DFT results

compound  symmetry  case  theory  result  lab value
calcite-type AlBO3  R-3c  -  r2SCAN  average electron effective mass 1.04 mₑ  -
Ru2Se3S  R-3  -  r2SCAN+rVV10  E_form -0.56 eV per atom  -
ThPtAl  P-62m  -  PBEsol  lowest principal resistivity ρ_min at 300 K (phonon scattering only) 31.51 uOhm cm; ratio of the largest to the smallest principal resistivity 1.72; Ziman resistivity ρ_e-ph at T = 77 K 8.91 uOhm cm; temperature coefficient of the phonon-limited resistivity at 300 K 0.35 % per K; electron momentum relaxation time at 300 K (Drude model) 15.2 fs; PBEsol plasma energy 2.72 eV  -
YNi4B4  P42/n  -  r2SCAN  E_form -0.44 eV per atom  -
Pb2WO4F2  Aea2  -  r2SCAN, static, by perturbation theory  static powder SHG coefficient 3.30 pm/V; maximum co-polarised NLO coefficient d in the static limit 5.28 pm/V  -
SrPdBi  Pnma  -  r2SCAN+rVV10  theoretical density 8.59 g/cm³; energy relative to competing phases -25 meV atom⁻¹; E_coh per atom 3.81 eV per atom; DOS at E_F 0.56 per eV per atom  -
SrAu2Bi2  P21/m  -  PBE, from the Fermi surface  direction-averaged plasma frequency 3.48 eV  -
Sn2SiS4  P21  -  HSE06 with spin-orbit coupling  calculated bandgap energy 2.23 eV  Sn2SiS4 (monoclinic, P21/c): band gap = 2.0 eV
Li3AuN4  P-3m1  -  r2SCAN  E_form -0.31 eV per atom  -
witherite (BaCO3)  Pnma  temperature: 300  Boltzmann equation in PET-MAD, on a structure that the potential relaxed and DFT didn't  mean LTC at 300 K (phonon Boltzmann equation, machine-learned force field) 2.12 W m⁻¹ K⁻¹; largest principal value of the lattice thermal conductivity tensor at 300 K (machine learning interatomic potential, phonon BTE) 2.25 W m⁻¹ K⁻¹; lowest directional lattice thermal conductivity at 300 K from the Boltzmann transport equation with a machine-learning interatomic potential 1.99 W m⁻¹ K⁻¹; highest-to-lowest directional ratio of lattice thermal conductivity κ_l at 300 K obtained by solving the BTE with a machine learning potential (MLP) 1.13; isotopically pure mean κ_L at 300 K (MLIP, BTE) 2.13 W m⁻¹ K⁻¹; average phonon broadening relative to mode frequency at 300 K from the BTE with a machine-learning force field 5.3 %  thermal conductivity = 2.3 W/(m K) (polycrystal, 99% dense, 308 K, steady state)
Ba2ZnBr3Cl3  P3  -  HSE06  calculated bandgap energy 4.67 eV  -
NaLuRhH6  F-43m  -  r2SCAN  calculated bandgap energy 0.00 eV  -